First-principles data

| Crystal | Space group | Case | experiment | Method | Remark | Calculated Eg [eV] |
|---|---|---|---|---|---|---|
| cubic C2GeSc6Si | Fm-3m | - | - | DFT (PBEsol) | - | 0.00 |
| hexagonal AgF2H | P6_3/mmc | +3% shear deformation between [1-100] and [0001] | - | RS-DDH | - | 6.16 |
| Mg2ZrO4 | Imma | - | - | DFT-LDA | - | 3.65 |
| monoclinic MgO8P2Sn | C2/m | - | - | DFT (PBEsol) | - | 2.95 |
| orthorhombic OsPSb | Pmn2_1 | - | - | B1WC | - | 1.09 |
| MoIr7 | Fm-3m | - | - | rSCAN | - | 0.00 |
| monoclinic Al2Ga2S3Te3 | Cm | - | - | SCAN+rVV10 | - | 1.30 |
| Ti2PtS4Se2 | P3m1 | - | - | DFT-LDA | - | 0.00 |
| monoclinic Ge2PtS6 | C2/m | - | - | rVV10 | - | 0.76 |
| orthorhombic silver indium diselenide | Pmn2_1 | - | AgInSe2 (chalcopyrite, I-42d): band gap 1.23 eV (100 K, optical absorption) | HISS | doubtful | 0.23 |
| RhNiSi4 | R-3m | - | - | TPSS | - | 0.00 |
| monoclinic C3PbSi3Sn | Pm | (001) biaxial strain, ε = -2% | - | hybrid DFT (HSE06) | - | 0.00 |
| rhombohedral AuCoO2 | R-3m | - | - | M05 | - | 2.20 |
| tetragonal Cu2NiTa | P4/mmm | - | - | HISS | - | 0.00 |
| monoclinic CuNiO2 | C2/m | - | CuNiO2 (phase not stated): band gap 2.4 eV (sol-gel film on p-Si) | r²SCAN+rVV10 | doubtful | 0.33 |
| orthorhombic MgO2Zn | Pmn2_1 | - | Mg0.5Zn0.5O (alloy): band gap 4.5 eV (film) | RS-DDH | - | 4.60 |
| monoclinic Al3S2Se2 | C2/m | - | - | hybrid DFT (HSE06) | - | 0.00 |
| orthorhombic GePtS2Se2 | Imm2 | - | - | hybrid DFT (HSE06) | - | 1.14 |
| tetragonal InTi3Zn2 | P4/mmm | - | - | vdW-DF3-opt1 | - | 0.00 |
| hexagonal LiO | P63/mmc | -0.8% biaxial strain in the (10-10) plane | unstrained LiO (P63/mmc): optical gap 3.0 eV (powder, 295 K, UV/Vis diffuse reflectance) | DD-PBE0 | - | 5.88 |
| rhombohedral CaSSeY | R3m | - | - | TM | - | 0.00 |
| orthorhombic As4Co2La2NiPt | C222 | - | - | DFT (r2SCAN) | - | 0.00 |
| monoclinic Pb3SSeTe2Zn | Pm | +2.4% strain along the [001] axis, no transverse cell relaxation | - | hybrid DFT (HSE06) | - | 1.33 |
| HfNi2Si2 | I4/mmm | at 15 GPa | - | hybrid DFT (HSE06) | - | 0.00 |
| MoP | P-6m2 | +2.4% uniaxial strain along [1-100] | unstrained MoP (P-6m2): band gap 0 eV (a metal, no gap) | DFT (PBEsol) | - | 0.00 |
| orthorhombic C4K3N4Na | Fmm2 | - | - | DFT (PBEsol) | - | 5.12 |
| BeZn4SeTe4 | Imm2 | - | - | r²SCAN+D3(BJ) | - | 1.90 |
| SrCdNBr | R-3m | - | - | hybrid DFT (HSE06) | - | 1.99 |
| orthorhombic tridymite (silicon dioxide) | C222_1 | (100) biaxial strain, ε = -1% | unstrained SiO2 (α-quartz, P3121): band gap 8.9 eV | hybrid DFT (HSE06) | - | 7.45 |
| tetragonal CuMo2Rh | P4/mmm | using the Mo2RhPt cell parameters | - | DFT (PBEsol) | - | 0.00 |
| orthorhombic molybdenum trisulphide | Pbcn | - | - | DFT (PBEsol) | - | 0.91 |
| Cu2CaGeSe4 | I-42m | - | - | hybrid DFT (HSE06) | - | 1.82 |